Calculated properties

compound	symmetry	system	theory	remark	result	observed
tetragonal ordered Hf0.5Zr0.5O2	I41/a, no. 88	neutral Zr vacancy defect, 24-atom cell, from the pure elements	r2SCAN	-	energy of formation 16.91 eV	-
rhombohedral ScGeSbTe4	R3m, no. 160	Sb-site Mg, 1 in 4	PBE	doubtful: it includes the strain energy of another functional's geometry	substitution energy E_sub -1.70 eV	-
(001)-oriented cubic IrTe2 surface	Pa-3, no. 205	9.8 Å film	PET-OMat-S (machine-learned potential)	-	specific surface energy 0.36 J/m²	-
monoclinic HfSn4S10	C2/m, no. 12	2D slab, 1 layer	HSE06	doubtful: the k-mesh, or the interpolation on it, may be too coarse	E_vac − E_VBM 7.39 eV	-
rhombohedral ordered Ge0.75Si0.25	R-3m, no. 166	neutral Ge vacancy defect (site 3 of 3), 32-atom cell, Si-rich	PBE	-	energy of formation 2.19 eV	-
tetragonal Fe5PtNi4	P4/mmm, no. 123	-	BLYP	-	density of states within about 0.4 eV of the Fermi energy 0.740 states/eV per atom; spin polarization near the Fermi level -47.96 %; maximum spin magnetic moment on a single atom 2.670 Bohr magnetons	-
(10-10)-oriented NiAs-type TiS surface	-	5.5 Å film	MACE-MPA-0 (machine-learned potential)	-	specific surface energy 0.86 J/m²	-
trigonal GeSi4C	P3m1, no. 156	-	PBE	-	density of states within about 0.2 eV of the Fermi energy 0.120 states/eV per atom	-
monoclinic ordered Hf0.75Ti0.25Se2	C2/m, no. 12	-	r2SCAN+SOC	-	calculated Eg 0.00 eV	-
monoclinic HfZr2Ti3H6	Pm, no. 6	-	r2SCAN	doubtful: it includes the strain energy of another functional's geometry	ZrTiH2–HfTiH2 mixing energy (Pm endmembers as reference) 1.344 meV atom⁻¹	-
(110)-oriented cubic CoCuAl surface	F-43m, no. 216	9.7 Å film	PBEsol	doubtful: the run may have ended in a false, metastable or unconverged electronic or spin state	spin polarization near the Fermi level -44.13 %	-
(100)-oriented orthorhombic FeCoB2 surface	Pmn21, no. 31	4.5 Å film	PBE	-	workfunction 5.08 eV	-
(100)-oriented orthorhombic CoPd surface	Pmmn, no. 59	7.9 Å film	PBEsol	-	specific surface energy 2.13 J/m²	-
zinc-blende SiC	-	-	rSCAN	-	average volume per atom 10.3 Å^3/atom	volume 10.35 Å³/atom (diffraction)
tetragonal ordered Mo0.75W0.25S3	P4, no. 75	-	rev-vdW-DF2	doubtful: the cell and its end members may not have kept one structure	WS3–MoS3 mixing energy (P4/ncc endmembers as reference) -0.043 meV atom⁻¹	-
cubic ordered InAs0.75P0.25	P-43m, no. 215	-	GFN1-xTB (tight binding)	-	average volume per atom 27.7 Å^3/atom	-